| Formula | Symmetry | Case | Functional | Remark | Result | observed |
|---|---|---|---|---|---|---|
| silver(I) iodide (AgI) | I4/mmm, no. 139 | Te-for-I substitution, doped at 1 in 16, biaxially strained by -0.8% in the (001) plane | PBE | - | calculated widest gap near the Fermi level 0.241 eV; calculated gap between filled and empty levels 0.000 eV | undoped AgI (P63mc): band gap = 2.8 eV |
| tetragonal lead titanium oxide | - | neutral Ti interstitial, 30 atoms/cell | PBE | - | calculated widest gap near the Fermi level 1.484 eV; calculated gap between filled and empty levels 0.210 eV | - |
| spinel trisilicon tetranitride | - | C-for-N substitution, doped with 3.12% carbon | HSE06 | - | calculated widest gap near the Fermi level 3.333 eV; calculated gap between filled and empty levels 0.000 eV; net spin moment of the cell 1 μB; largest spin moment on one atom 0.292 μB | undoped Si3N4 (c (cubic), Fd-3m): band gap = 4.8 eV |
| Hf2 S6 Ti1 | C2/m, no. 12 | neutral vacant S site (next to 1 Hf and 2 Ti), 27 atoms/cell | PBEsol | - | calculated widest gap near the Fermi level 1.120 eV; calculated gap between filled and empty levels 0.000 eV | - |
| Cd3 S5 Te1 Zn3 | P3m1, no. 156 | Cu-for-Zn substitution (site 1 of 3), 1-in-9 replacement | LDA | - | calculated widest gap near the Fermi level 0.538 eV; calculated gap between filled and empty levels 0.000 eV | - |
| Al2 As2 Ga3 P3 | Cm, no. 8 | Se-for-As substitution (next to 3 Al and 1 Ga), 1-in-6 replacement | PBE | - | calculated widest gap near the Fermi level 1.463 eV; calculated gap between filled and empty levels 0.000 eV | - |
| ordered CdS0.5Se0.5 | P1, no. 1 | P-for-S substitution (site 1 of 3), 1-in-6 replacement | PBEsol | - | calculated widest gap near the Fermi level 0.573 eV; calculated gap between filled and empty levels 0.000 eV | - |
| wurtzite aluminium nitride | P63mc, no. 186 | O-for-N substitution, doped with 6.25% oxygen | PBE+D3(BJ) | - | calculated widest gap near the Fermi level 4.008 eV; calculated gap between filled and empty levels 0.000 eV | undoped AlN (P63mc): band gap = 6.1 eV |
| ordered Zr0.25Ti0.75O2 | P2, no. 3 | neutral vacant O site (site 1 of 4), 24 atoms/cell | r2SCAN | - | calculated widest gap near the Fermi level 2.577 eV; calculated gap between filled and empty levels 0.558 eV | - |
| orthorhombic calcium difluoride | - | In-for-Ca substitution, 1-in-8 replacement | HSE06@PBE | doubtful | calculated widest gap near the Fermi level 4.482 eV | undoped CaF2 (Fm-3m): band gap = 11.8 eV |
| SnSi3C4 | P-43m | - | HSEsol | - | calculated widest gap near the Fermi level 2.449 eV; calculated gap between filled and empty levels 2.449 eV | - |
| Mg1 Pb1 Se1 Te1 | R3m, no. 160 | - | LDA (VWN) | - | calculated widest gap near the Fermi level 0.447 eV; calculated gap between filled and empty levels 0.447 eV | - |
| GeSi3O8 | Pmmm | neutral O vacancy (site 4 of 4), 36-atom cell | PBE | - | calculated widest gap near the Fermi level 2.453 eV; calculated gap between filled and empty levels 2.453 eV | - |
| hexagonal lanthanum(III) oxide | - | neutral Cu in an interstitial position, 30 atoms/cell | PBEsol | - | calculated widest gap near the Fermi level 2.046 eV; calculated gap between filled and empty levels 0.000 eV | undoped La2O3 (P-3m1): band gap = 5.4 eV |
| cubic dirubidium telluride | - | - | PBE | - | calculated widest gap near the Fermi level 1.919 eV; calculated gap between filled and empty levels 1.919 eV | Rb2Te (phase not stated): band gap = 3.3 eV |
| scandium orthoaluminate (ScAlO3) | R3c, no. 161 | Ga-for-Al substitution, 1-in-8 replacement | r2SCAN0 | - | calculated widest gap near the Fermi level 7.801 eV; calculated gap between filled and empty levels 7.801 eV | - |